| Crystal | Space group | experiment | Theory | a-axis length [angstrom] | c-axis length [angstrom] |
|---|---|---|---|---|---|
| α-magnesium antimonide | - | a = 4.563, c = 7.234 Å (300 K, synchrotron powder XRD) | vdW-DF2 | 4.678 | 7.505 |
| rhombohedral sodium indate (NaInO2) | R-3m | a = 3.235 Å (rhombohedral delafossite, hexagonal setting) | r2SCAN+D3 | 3.229 | 16.192 |